Simulation summary

Pd3Au3Sn2 (space group R-3m) by LDA => electronic DOS in a window of about ±0.2 eV centered on the Fermi energy 0.392 states/eV per atom
AgAlTe2 (space group I-42d), (001) in-plane biaxial strain of -0.8% by PBE => electron band mass 0.10 m_0
NiCu7 (space group Cmmm), under 12 GPa pressure by PBE => electronic DOS in a window of about ±0.2 eV centered on the Fermi energy 0.361 states/eV per atom
Mo (space group Im-3m) by LDA (remark: doubtful) => electronic DOS in a window of about ±0.2 eV centered on the Fermi energy 0.637 states/eV per atom
Ni3In2Bi2 (space group C2/m) by optB88-vdW => volume 20.9 A^3/atom
MnTe (space group P6_3/mmc), under 3 GPa pressure by PET-OMat-S (machine-learned potential) => volume 21.6 A^3/atom; vs experiment: MnTe (P63/mmc) at ambient pressure: volume 25.08 Å³/atom (diffraction)
W2MoReS8 (space group P-6m2) by PBE+D3(BJ) => heat of formation -0.83 eV atom⁻¹
Mg2TiGeO6 (space group R3) by MACE-MPA-0 (machine-learned potential) => volume 10.4 A^3/atom
2H-SiC, starting prototype: wurtzite by PBE (remark: doubtful: it includes the strain energy of another functional's geometry) => heat of formation -0.24 eV atom⁻¹; vs experiment: SiC (phase not stated): formation enthalpy -65.3 kJ/mol (298 K, marked uncertain)
LiCa3MgB3N6 (space group R-3m), (0001) in-plane biaxial strain of +2.4% by r2SCAN => strain perpendicular to the (0001) plane -1.383 %
Sn2SiGeO8 (space group Immm), (001) in-plane biaxial strain of -0.75% by PBEsol => unit cell dimension a 5.974 angstrom, lattice parameter b 6.319 angstrom, c 6.504 angstrom, mass per unit volume 6.305 g/cm3, mean NN distance 1.852 angstrom, shortest O–neighbor distance in the first coordination shell 1.794 angstrom
BaTiO2S (space group Pm) by PBE => directionally averaged hole effective mass (harmonic mean) 0.753 m_0, arithmetic mean of the Voigt and Reuss shear moduli 28.47 GPa, Hill Young's modulus E_H 72.66 GPa, Poisson's ratio ν_H in the Hill approximation 0.276, isotropic aggregate V_P 4.542 km/s
CuAu-ordered GaAlN2 (space group P-4m2) by PBE (remark: without LO-TO splitting) => highest phonon wavenumber at q = 0 (without LO–TO splitting) 671 cm^-1
γ-brass Co2Zn11 by AM05 (remark: doubtful) => electronic DOS in a window of about ±0.4 eV centered on the Fermi energy 0.410 states/eV per atom
Al2GaN3 (space group P3m1) by revPBE => orientationally averaged electronic relative permittivity ε_r,∞ 4.859, direction-averaged n(0) 2.204, n_e − n_o 0.041; vs experiment: Al2GaN3 (alloy, P63mc): refractive index 2.176 (film, in the basal plane, prism coupling at 632.8 nm)
LaBiIn2O6 (space group P-3m1), (0001) in-plane biaxial strain of -0.8% by PBEsol => directionally averaged hole effective mass (harmonic mean) 1.920 m_0, strain energy per atom 1.199 meV atom⁻¹, mean biaxial stress (tension positive) -1.506 GPa
HfTe2 (space group P-3m1), [0001] axis strained by +2.4%, remaining dimensions unchanged by PBE+D3(BJ) => lowest ω_opt(Γ) (< 0 if imaginary) 99.78 cm^-1
GeAsSe, nanosheet, in-plane uniaxial ε = +2%, ⊥ shortest lattice translation, other dimensions kept constant by PBE => strain energy per atom 1.657 meV atom⁻¹, in-plane uniaxial stress (+ tensile, − compressive) 0.694 N/m
InAlN2 (space group P-6m2) by PBEsol => directionally averaged hole effective mass (harmonic mean) 0.590 m_0
Al7N2P3As2 (space group Imm2), +2% axial strain in the [001] direction by LAK => theoretical minimum vertical band gap 0.736 eV
SnGe (space group F-43m) by r2SCAN => volume 28.8 A^3/atom
Cd3SeTe2 (space group I-4m2) by HSE06@PBE => theoretical E_gap 1.29 eV
ZrWNi (space group Imma), moments aligned ferromagnetically by PBE => heat of formation -0.13 eV atom⁻¹
In2GaAlO6 (space group Cm), +2.25% uniaxial strain along [010] by HSE06@PBE => theoretical E_gap 3.47 eV
Si2CGe (space group P3m1) by PBEsol => theoretical E_gap 0.00 eV
Cd4Se3Te (space group P3m1) by SevenNet-l3i5 (machine-learned potential) => c44 11.04 GPa, Poisson's ratio ν_H in the Hill approximation 0.361, isotropic aggregate V_P 3.251 km/s, aggregate shear-wave velocity V_S 1.516 km/s, θ_D^el 160.9 K
zinc blende BP (space group F-43m) by HSE06@PBE => theoretical E_gap 1.99 eV; vs experiment: band gap 2.2 eV (powder, optical spectroscopy)
Ga2AlN3 (space group P3m1), +2.4% axial strain in the [0001] direction by SevenNet-0 (machine-learned potential) => strain energy per atom 6.588 meV atom⁻¹, uniaxial stress σ (positive in tension) 7.732 GPa
In4P2AsSb (space group Cm) by PBEsol => heat of formation -0.14 eV atom⁻¹
LiNbF3 (space group R-3) by MS2 (remark: doubtful: it includes the strain energy of another functional's geometry) => heat of formation -2.49 eV atom⁻¹
Ti4Pt3NiGe4 (space group R3m), (0001) in-plane biaxial strain of +3% by r2SCAN => directionally averaged hole effective mass (harmonic mean) 0.661 m_0, strain energy per atom 27.14 meV atom⁻¹, mean biaxial stress (tension positive) 8.403 GPa
RuMo3Si8 (space group Cmmm), +1% uniaxial strain along [010] by PBEsol => largest Si–ligand distance in the first coordination shell 2.599 angstrom, average strain perpendicular to the loading direction -0.273 %